{"compound": "Sc4GaS2", "space_group": "Cmcm", "method": "r2SCAN+rVV10", "magnetic moment [Bohr magnetons per atom]": 0.00}
{"compound": "Pb2IBrF2", "space_group": "P4mm, No. 99", "method": "optB86b-vdW", "formation energy from the elements [eV atom⁻¹]": -1.65}
{"compound": "Zn2TaN3", "space_group": "Cmc21", "system": "interstitial N", "method": "the study of a defect (r2SCAN, against HSE06's band edges)", "defect formation enthalpy at mid-gap E_F under the growth conditions most favourable to the defect [eV]": 3.22, "ΔE_f of the interstitial (E_F at mid-gap, μ of the pure element) [eV]": 2.67}
{"compound": "FeGa2F9", "space_group": "P-3m1", "method": "HSEsol", "largest local moment [μB]": 4.12, "saturation magnetic polarisation J_s [T]": 0.00, "energetic preference for ferromagnetism over the lowest-lying alternative ordering [meV per magnetic atom]": -5}
{"compound": "Pb2ZrTiO6", "space_group": "I4mm", "method": "r2SCAN", "formation energy from the elements [eV atom⁻¹]": -2.61}
{"compound": "Th2Au2Sn", "space_group": "P4/mbm", "method": "r2SCAN", "magnetic moment [Bohr magnetons per atom]": 0.00}
{"compound": "ordered Ag2Te0.5S2.5", "space_group": "I4/m, No. 87", "system": "(101) surface", "method": "r2SCAN", "γ_surf [J/m2]": 0.37}
{"compound": "spinel manganese ferrite", "space_group": "Fd-3m, No. 227", "lab value": "MnFe2O4 (Fd-3m): optical gap = 1.5 eV (nanostructure, 6 nm, diffuse reflectance)", "method": "HSE06", "calculated bandgap [eV]": 1.64}
{"compound": "double perovskite Ba2CoWO6", "lab value": "saturation moment per atom = 0.21 μB (in a saturating field, 1.6 K, pulsed-field magnetization)", "method": "r2SCAN", "magnetic moment [Bohr magnetons per atom]": 0.00}
{"compound": "LiSr17Cu18P18", "space_group": "P3m1", "system": "(10-10) surface", "method": "r2SCAN", "γ_surf [J/m2]": 0.83}
{"compound": "Hf3Nb2Ga3", "space_group": "P63/mcm", "method": "r2SCAN, quasi-harmonic to first order", "c-axis CTE at 300 K (r2SCAN) [10⁻⁶/K]": 6.2}
{"compound": "diamond-cubic Ge", "space_group": "Fd-3m", "method": "HSE06", "formation energy from the elements [eV atom⁻¹]": 0.00}